MgMn3CrO8 (Cm); r2SCAN+U; calculated electronic band gap with the voids filled by Li atoms 0.64 eV
CsKFe2S4 (C2), element: Fe; PBEsol+U+V (U and V by linear response); highest PBEsol+U+V on-site magnetic moment 3.47 μB
K4BeN2 (R-3m, rhombohedral); HSE; total magnetic moment per atom 0.0 μB/atom
RbCrHfF7 (Cm, monoclinic); r2SCAN+U; theoretical density 4.97 g/cm^3; formation energy ΔE_cp relative to the most competing phases 38 meV atom⁻¹
Hf2TaB4N (P6_3/mmc, hexagonal); the learned potential PET-MAD, at its own relaxed structure and not DFT's; volume from machine-learning force field relaxation without DFT refinement 10.03 A^3/atom; formation energy ΔE_f predicted by a machine-learned interatomic potential (MLIP) for its own relaxed structure -1.161 eV/atom; MLIP E_hull (MLIP-relaxed structure) 33 meV atom⁻¹
InGaSnCl6 (Pna2_1, orthorhombic); HSEsol; enthalpy of formation -1.1 eV/atom
Ra2NiPoO6 (R-3m, rhombohedral); r2SCAN+U; calculated VBM–CBM gap 1.2 eV
CeScN2 (R-3m, rhombohedral); r²SCAN; theoretical density 6.45 g/cm^3; E_coh per atom 6.23 eV/atom; electronic DOS g(E_F) 0.347 per eV per atom
Sr2BC2N2(CN) (Cm, monoclinic); GGA-PBEsol; theoretical density 2.99 g/cm^3
LiVCl3 (P6_3/mmc, hexagonal); GGA-PBE; maximum atomic magnetic moment μ_max 2.30 μB; magnetization 0.00 T; FM stabilisation energy against the most favourable competing order -153 meV per magnetic atom
LiAgI2 (I4_1/amd, tetragonal); r²SCAN; atomic volume 28 A^3/atom
TlAcSe2 (Fm-3m, cubic); r2SCAN+rVV10; total magnetic moment per atom 0.0 μB/atom
TiVGaN (P-3m1, trigonal); r²SCAN; total magnetic moment per atom 0.0 μB/atom
RbLuF4 (Cmcm, orthorhombic); HSE; calculated E_g^dir 8.08 eV; theoretical density 4.60 g/cm^3
post-aragonite BaCO3; r2SCAN+rVV10; bulk modulus K 74 GPa [measured: BaCO3 (Pnma): bulk modulus 48 GPa (powder, high-pressure X-ray diffraction)]
Fe(OH)3·H2O (Cc, monoclinic); r2SCAN+U+rVV10; calculated VBM–CBM gap 3.0 eV
Na3PO4 (Fm-3m); r²SCAN; atomic volume 15 A^3/atom
AuVO4 (C2/c, monoclinic); GGA-PBE; calculated E_g^dir 1.77 eV
CoSbAs (P2_1/c, monoclinic); r²SCAN; atomic volume 18 A^3/atom
barytocalcite BaCa(CO3)2; GGA-PBE; enthalpy of formation -2.3 eV/atom
SrCaSn (Pnma, orthorhombic); r²SCAN; total magnetic moment per atom 0.0 μB/atom
CdAl2SiAs4 (I-42m); r2SCAN+rVV10; total magnetic moment per atom 0.0 μB/atom
NiTcI6 (P4_2/m, tetragonal); r2SCAN+rVV10; enthalpy of formation -0.2 eV/atom
perovskite YCrO3; r2SCAN+U; atomic volume 11 A^3/atom